r2SCAN+SOC gives Mn2Hf2CSi2 in I4/mmm, No. 139 (no spin) a theoretical VBM–CBM gap of 0.00 eV.
HISS predicts that Nb2W2CN2 in Imm2, No. 44 has a theoretical VBM–CBM gap of 0.00 eV.
HSE06 predicts that Cd2Zn3SSe4 in R3m, No. 160 has a theoretical VBM–CBM gap of 1.84 eV.
sX-LDA gives ScPb2TaO6 in P4/mbm, No. 127 (-2% uniaxial strain along [100]) a theoretical VBM–CBM gap of 2.37 eV.
mBEEF predicts that Zr4C3 in R-3m has a theoretical VBM–CBM gap of 0.00 eV.
evGW0@r2SCAN gives SrCaZr2O6 in P4/mmm, No. 123 a theoretical VBM–CBM gap of 5.42 eV.
WC gives Ba2MgMoO6 in Fm-3m a theoretical VBM–CBM gap of 2.07 eV. In experiments on it, the band gap is 2.7 eV (powder, diffuse reflectance).
HSE06+D3(BJ) predicts that CS2 in Cmce, No. 64 (at 4 GPa) has a theoretical VBM–CBM gap of 3.00 eV.
LDA predicts that GeP4S7 in P-3m1, No. 164 has a theoretical VBM–CBM gap of 0.39 eV.
HSE06 predicts that ordered Y2Se0.5Te2.5 in C2/m, No. 12 (+2.4% biaxial strain in the (010) plane) has a theoretical VBM–CBM gap of 0.41 eV.
HSE06+D3(BJ) predicts that C18H18Br2N2O2 in P-1 (at 1 GPa) has a theoretical VBM–CBM gap of 4.37 eV.
LDA+U gives C14H14Cl2N2OZn in P-1, No. 2 a theoretical VBM–CBM gap of 1.84 eV.
HSE06 gives Mg2Hg3ZnS6 in P3m1 (on the lattice of Cd2Hg3ZnS6) a theoretical VBM–CBM gap of 1.38 eV.
PBEsol+D3(BJ) predicts that La2PbI2 in R-3m, No. 166 has a theoretical VBM–CBM gap of 0.24 eV.
HSE06+D3(BJ) predicts that In4S2Se3Te in Pm, No. 6 (at 3 GPa) has a theoretical VBM–CBM gap of 0.41 eV.
MN12-SX predicts that Ca2Sc2O5 in P4/mmm, No. 123 has a theoretical VBM–CBM gap of 3.63 eV.
r2SCAN gives Al3N2As in R32, No. 155 a theoretical VBM–CBM gap of 2.13 eV.
Hartree-Fock predicts that PbMg4S3Se2 in Imm2, No. 44 has a theoretical VBM–CBM gap of 7.06 eV.
HSE06 predicts that AgNi2IO6 in R3, No. 146 (-1% biaxial strain in the (0001) plane) (remark: not the ground state) has a theoretical VBM–CBM gap of 2.13 eV.
v2-sregTM predicts that MgAuAs in P63/mmc, No. 194 has a theoretical VBM–CBM gap of 0.00 eV.
HSE06 gives Zr4PtCu in I422, No. 97 (+2% biaxial strain in the (100) plane) a theoretical VBM–CBM gap of 0.00 eV.
r2SCAN+rVV10 gives ZnCrF6 in R-3, No. 148 a theoretical VBM–CBM gap of 0.64 eV.
BEEF-vdW predicts that Cr2NiGe in P4/mmm, No. 123 has a theoretical VBM–CBM gap of 0.00 eV.
MS-PBEl predicts that Ni2Mo3O8 in P63mc (remark: doubtful: a label or description may not fit the structure that was computed) has a theoretical VBM–CBM gap of 0.00 eV. In experiments on Ni2Mo3O8 (P63mc), the band gap is 1.7 eV (polar hexagonal A2Mo3O8 (kamiokite type), single crystal, optical transmittance).